Simulation summary

Formula; Symmetry; System; Theory; Remark; Result; observed
ordered Zr0.5Ti0.5Si; P21/m; -; PBEsol; -; density of states within about 0.2 eV of the Fermi level 0.290 states/eV per atom; -
4H-elemental silver(0001) surface; P63/mmc; thickness t = 4.7 Å; PBEsol; -; density of states within about 0.2 eV of the Fermi level 0.294 states/eV per atom; -
VMoN2(10-10) surface; P-3m1; thickness t = 7.3 Å; LDA; -; density of states within about 0.2 eV of the Fermi level 0.625 states/eV per atom; -
NbWO4(100) surface; Cmmm; thickness t = 10.6 Å; PBE; -; density of states within about 0.2 eV of the Fermi level 0.483 states/eV per atom; -
alpha-tungsten silicide(001) surface; -; thickness t = 15.6 Å; PBEsol; -; density of states within about 0.2 eV of the Fermi level 0.363 states/eV per atom; -
GeSiC; P3m1; -; PBE; -; density of states within about 0.2 eV of the Fermi level 0.179 states/eV per atom; -
Heusler MnCo2Ge; -; -; PBE; -; "density of states within about 0.2 eV of the Fermi level 0.317 states/eV per atom; mean Fermi velocity 5.119 10⁵ m/s; spin polarisation near the Fermi level 97.03 %; largest spin moment on one atom 2.937 μB"; ordered moment = 3.25 μB (for Mn, XMCD)
indium metal (In); -; (001)-oriented film, thickness ~9 Å, Al replacing the outermost In atoms; r2SCAN; doubtful; density of states within about 0.2 eV of the Fermi level 0.347 states/eV per atom; -